First-principles data

When neutral Si on the Ge site (next to 4 Ge) in monoclinic ordered Ge₀.₇₅Si₀.₂₅ (space group C2/m) (+1% biaxial strain in the (112̄0) plane, 32-atom supercell) is calculated with DFT-LDA, the mean outward relaxation of the nearest neighbours around the defect is -0.033 angstrom and the maximum host-atom displacement is 0.043 angstrom.

We ran r2SCAN meta-GGA on the (112̄0) surface plane of trigonal AuYS₂ (space group P3m1) (4.4-Å-thick slab) (remark: doubtful: the cells may differ in a second way, such as a distortion that only some of them made, so their differences needn't come from the stated change) and found that its E_surf is 0.2 J/m^2.

We ran PET-OMAD-S+D3(BJ) (machine-learned potential) on a 2D form of trigonal ZrPCl (space group P3m1) (1 monolayer) and found that its energy of cleavage is 0.6 J/m^2.

When rhombohedral NaNbO₃ (space group R3c) is calculated with DFT (PBE), the cell length a is 5.534 angstrom and the lattice parameter c is 13.90 angstrom. When it is measured, a = 5.486, c = 13.73 Å (84 K, diffraction).

We ran MACE-MPA-0 (machine-learned potential) on a neutral In vacancy (site 5 of 6) in In6AlPAs6 (space group P1) (28-atom cell, from the pure elements) and found that its E_f is 2.3 eV.

We ran SCAN on the (112̄0) surface plane of trigonal Na₂PtC₂ (space group P3̄m1) (6.8-Å-thick slab) (remark: doubtful: the gap is so narrow that the bands may be crossed or inverted) and found that its calculated band gap E_g is 0.1 eV.

We ran TPSS on a neutral Ga vacancy defect (site 2 of 3) in trigonal ordered Ga₀.₅Al₀.₅Sb (space group P3m1) (vs. pure elements, 36 atoms/cell) (remark: doubtful: it includes the strain energy of another functional's geometry) and found that its E_f is 1.9 eV.

We ran DFT (PBEsol) on the (101̄0) surface plane of hexagonal ZnTe (space group P6₃mc) (7.4-Å-thick slab) and found that its VBM depth below vacuum is 5.2 eV. Experimentally, ZnTe (F-43m) has an ionisation energy of 5.79 eV.

We ran PET-OMat-S (machine-learned potential) on In2AlP2As (space group Imm2) and found that its formation energy per atom is -0.3 eV per atom.

When a neutral Zn vacancy defect in trigonal Cd₂ZnSeTe₂ (space group P3m1) (vs. pure elements, 24 atoms/cell) is calculated with PBE+D4, the E_f is 2.2 eV.

When a 2D form of monoclinic TiPtSe₂Te₂ (space group Pm) (2L) is calculated with DFT-LDA (remark: doubtful), the E_vac − E_F is 4.6 eV.

We ran DFT (PBE) on Al replacing Si in tetragonal SiC (space group I4̄m2) (+0.5% biaxial strain in the (001) plane, 1/16 doping) and found that its cell length a is 3.112 angstrom, its lattice parameter c is 4.388 angstrom, its mean distance between the dopant and its 4 nearest neighbours is 1.994 angstrom and its per-atom volume change ΔV/V_0 is 0.535 %.

When the (101) surface plane of tetragonal LaMn₂Ge₂ (space group I4/mmm) (11.4-Å-thick slab) is calculated with DFT-LDA (remark: doubtful: it includes the strain energy of another functional's geometry), the E_surf is 1.8 J/m^2.

When wurtzite MgO (space group P63mc) is calculated with DFT (PBE), the calculated largest eigenvalue gap in the neighborhood of the Fermi level is 3.511 eV and the calculated HOMO-LUMO energy gap ΔE_HL is 3.511 eV. Experimentally, MgO (cubic, Fm-3m) has a band gap of 7.5 eV.

We ran DFT-LDA on I substituting for Te in TaMoS2Te2 (space group P-6m2) (1 in 8) and found that its density of states within about 0.4 eV of the Fermi energy is 0.488 states/eV per atom.

When the (001) surface of fcc Ir (space group Fm-3m) (3.8 Å film) is calculated with vdW-DF-C09, the density of states within about 0.2 eV of the Fermi energy is 1.844 states/eV per atom.